First-principles data

formula; space group; system; theory; remark; result; measured
WSeTe; -; sheet; rVV10; doubtful; valence band maximum below the vacuum level 5.43 eV; -
AuLuGe; P63mc, no. 186; -; LDA; -; average volume per atom 19.0 Å3/atom; volume 19.68 Å³/atom (diffraction)
ordered In0.5Al0.5As; Pmc21, no. 26; -; GGA-PBEsol; -; hole effective mass (harmonic mean over directions) 0.140 m_0; -
ordered Ga0.5Al0.25In0.25P; P222, no. 16; (3+3) SL; PET-OMAD-S (machine-learned potential); -; average volume per atom 21.4 Å3/atom; -
Cd3Zn3S2Se2Te2; Pc, no. 7; (2+2) SL; vdW-DF-cx; -; calculated electronic band gap 0.78 eV; -
SnMgSi2N4; Cm; -; GGA-PBEsol; -; hole effective mass (harmonic mean over directions) 0.937 m_0; -
HfYC4; Pmmm, no. 47; -; GGA-PBE; -; average volume per atom 10.3 Å3/atom; -
YTaSiGe; Pmc21; 1 + 1 superlattice; r²SCAN; -; electronic DOS in a window of about ±0.4 eV centered on the Fermi energy 0.312 states/eV per atom; -
CoFe2Mn; P-6m2, no. 187; -; r²SCAN; -; "electronic DOS in a window of about ±0.4 eV centered on the Fermi energy 0.945 states/eV per atom; spin polarization near the Fermi level -67.72 %; highest spin magnetic moment among all atomic sites 3.212 Bohr magnetons"; -
BiCdBaF; P4/nmm, no. 129; -; GGA-PBE; -; formation enthalpy -1.74 eV per atom; -
NiCoLaGe2; P4/mmm, no. 123; (2+2) SL; GGA-PBE; -; average volume per atom 17.5 Å3/atom; -
cubic barium fluoride; Fm-3m, no. 225; -; PET-MAD-S 1.6+D3(BJ) (machine-learned potential); -; formation enthalpy -4.26 eV per atom; formation enthalpy -1200 kJ/mol (298 K)
Pd2Fe2CoPtNi2; Pmmm; 1 + 1 superlattice; revPBE; -; calculated electronic band gap 0.00 eV; -
ordered In0.25Ga0.75P; Pmm2, no. 25; -; LDA; -; calculated electronic band gap 1.15 eV; -
ordered Cd0.5Hg0.5S0.5Se0.5; R3m, no. 160; -; PBE+D3(BJ); -; average volume per atom 27.3 Å3/atom; -
ordered SnS0.5Se0.5Te; P3m1, no. 156; -; r²SCAN; -; electronic DOS in a window of about ±0.4 eV centered on the Fermi energy 0.340 states/eV per atom; -
ordered In0.5Al0.5As0.25P0.5Sb0.25; Pm, no. 6; -; PBE+D3(BJ); -; hole effective mass (harmonic mean over directions) 0.152 m_0; -
ordered CdTe0.25S0.25Se0.5; P3m1, no. 156; (3+3) SL; GGA-PBEsol; -; formation enthalpy -0.50 eV per atom; -
face-centered cubic metallic lead; -; -; LDA; -; average volume per atom 29.0 Å3/atom; volume 30.33 Å³/atom (diffraction)
Si3CSn2; I-4m2, no. 119; -; GGA-PBE; -; calculated electronic band gap 0.00 eV; -
rutile titania; P42/mnm, no. 136; -; LDA; -; bulk modulus B0 252 GPa; bulk modulus 210 GPa (rutile)
ordered CdTe0.5Se0.5; P4/mmm, no. 123; (1+1) SL; GGA-PBEsol; -; calculated electronic band gap 0.00 eV; -
TaSSe; -; sheet, two layers, parallel, Se over Ta; LDA; -; electronic DOS in a window of about ±0.2 eV centered on the Fermi energy 0.779 states/eV per atom; -
Ga3Al3P2As2Sb2; Pm, no. 6; (1+1) SL; GGA-PBEsol; -; formation enthalpy -0.29 eV per atom; -